Within r²SCAN+D3(BJ), As incorporated on the Bi sublattice in tetradymite (Bi2Te2S) (1 in every 14 substituted) is found to have a calculated largest gap near EF of 0.620 eV and a calculated HOMO-LUMO energy gap ΔEHL of 0.620 eV. Experimentally, undoped Bi2Te2S (R-3m) has a band gap of 0.22 eV (polycrystal, from the Seebeck coefficient against temperature). Ti5Ni3 [#229] was studied in PBEsol, where its speed of sound (longitudinal, polycrystalline) equals 5.482 km s⁻¹, its transverse elastic wave velocity in the polycrystal equals 2.063 km s⁻¹ and its elastic-constant Debye temperature TD equals 291.4 K. Within r2SCAN, Sn incorporated on the Si sublattice in Heusler-type trimanganese silicide (1 in every 8 substituted) (remark: doubtful: the cells may be in different spin or electronic states, so their differences needn't come from the stated change) is found to have a mean density of states in a window of roughly ±0.4 eV centred on EF of 0.567 states/eV per atom, a spin polarisation of the electronic states near the Fermi level of 96.59 %, a net spin magnetic moment per cell of 8 μB and a maximum local spin moment of 3.311 μB. A (010) slab of RuIrCo3 [#44] (film 5.3 angstroms in thickness) was studied in HSE06, where its mean density of states in a window of roughly ±0.2 eV centred on EF equals 0.351 states/eV per atom, its spin polarisation of the electronic states near the Fermi level equals -12.27 % and its maximum local spin moment equals 2.205 μB.